Simulation summary

Q: What does HSE06 give for wurtzite-stannite Cu2HgGeS4 (Pmn2_1)?
A: The theoretical largest gap near EF is 1.192 eV and the theoretical HOMO-LUMO energy gap ΔEHL is 1.192 eV.
In the lab, it shows a band gap of 1.6 eV (high-temperature orthorhombic).

Task: estimate the r²SCAN+SOC result for Zn6S2Se3Te (Cm).
Answer: theoretical largest gap near EF 1.563 eV and theoretical HOMO-LUMO energy gap ΔEHL 1.563 eV

Q: What does HSE06 give for the Cl_{O} defect (site 2 of 3) in monoclinic CsTaP2O8 (C2/m) (1 in 24) (remark: doubtful: a hybrid seldom loses a moment, so this one has probably kept a false state from its start)?
A: The theoretical largest gap near EF is 5.012 eV, the theoretical HOMO-LUMO energy gap ΔEHL is 0.000 eV, the total magnetization of the cell is 0.000 μB and the highest spin moment of any atom is 0.000 μB.

Q: What does HSE06 give for As substituting for P in Zn4P6N12S (I-43m) (1 in 12)?
A: The theoretical largest gap near EF is 5.662 eV and the theoretical HOMO-LUMO energy gap ΔEHL is 5.662 eV.

Task: estimate the HSE06+D3(BJ) result for the Sb_{S}⁰ defect (6-fold site) in trigonal Bi2Sb4S2Te7 (P3m1) (45-atom cell).
Answer: theoretical largest gap near EF 0.434 eV

Task: estimate the HSE12s result for tetragonal AgAlO2 (I-42d).
Answer: theoretical largest gap near EF 2.670 eV and theoretical HOMO-LUMO energy gap ΔEHL 2.670 eV
Experiment gives AgAlO2 (Pna21) an optical gap of 2.8 eV (give or take 0.1, at an unstated temperature, by diffuse reflectance, on a powder).

Q: What does PBEsol give for the Se_{O} defect in tetragonal CaAu2O4 (I4_1/a) (1 in 16)?
A: The theoretical largest gap near EF is 1.373 eV and the theoretical HOMO-LUMO energy gap ΔEHL is 1.373 eV.

Task: estimate the HSE06 result for the P_{O} defect (site 6 of 7) in monoclinic Zn2SeMoO7 (P2_1) (1 in 28).
Answer: theoretical largest gap near EF 2.050 eV, theoretical HOMO-LUMO energy gap ΔEHL 2.050 eV, total magnetization of the cell 1 μB and highest spin moment of any atom 0.450 μB

Task: estimate the BLYP result for tetragonal Mg2HgZnTe4 (P-4m2).
Answer: theoretical largest gap near EF 1.161 eV and theoretical HOMO-LUMO energy gap ΔEHL 1.161 eV

Task: estimate the N12-SX result for hexagonal MoSi2.
Answer: theoretical largest gap near EF 0.507 eV and theoretical HOMO-LUMO energy gap ΔEHL 0.507 eV

Task: estimate the HSE06 result for a neutral Sb vacancy in In3GaAs3Sb (Pmm2) (32-atom cell) (remark: doubtful: a hybrid seldom loses a moment, so this one has probably kept a false state from its start).
Answer: theoretical largest gap near EF 0.502 eV, theoretical HOMO-LUMO energy gap ΔEHL 0.000 eV, total magnetization of the cell 0.000 μB and highest spin moment of any atom 0.000 μB

Task: estimate the HSE06 result for the Mn_{Zn} defect (site 1 of 2) in monoclinic ZnAs2 (1 in 8).
Answer: theoretical largest gap near EF 0.636 eV, theoretical HOMO-LUMO energy gap ΔEHL 0.636 eV, total magnetization of the cell 5 μB and highest spin moment of any atom 4.350 μB
In the lab, undoped ZnAs2 (P21/c) shows a band gap of 0.9 eV (298 K).

Q: What does HSE12 give for the Co_{Cu} defect in stannite Cu2ZnSnSe4 (1 in 8) (remark: doubtful: the moment doesn't fit the electron count, so bands are partly filled on this k-mesh)?
A: The theoretical largest gap near EF is 0.785 eV, the theoretical HOMO-LUMO energy gap ΔEHL is 0.000 eV, the total magnetization of the cell is 2.75 μB and the highest spin moment of any atom is 2.585 μB.
In the lab, undoped Cu2ZnSnSe4 (I-4) shows a band gap of 1.0 eV (direct).

Task: estimate the r²SCAN50 result for the V_{Te}⁰ defect in monoclinic Ag2HgSnS3Te (Cm) (32-atom cell).
Answer: theoretical largest gap near EF 3.274 eV and theoretical HOMO-LUMO energy gap ΔEHL 3.274 eV

Task: estimate the HSE06 result for the V_{K}⁰ defect (8-fold site) in orthorhombic K2P3 (Fddd) (40-atom cell).
Answer: theoretical largest gap near EF 1.442 eV, theoretical HOMO-LUMO energy gap ΔEHL 0.095 eV, total magnetization of the cell 1 μB and highest spin moment of any atom 0.090 μB

Q: What does LDA give for Hg substituting for Cd in CdP2 (Pna21) (1 in 8)?
A: The theoretical largest gap near EF is 1.278 eV and the theoretical HOMO-LUMO energy gap ΔEHL is 1.278 eV.
Experiment gives undoped CdP2 (phase not stated) a band gap of 2.02 eV.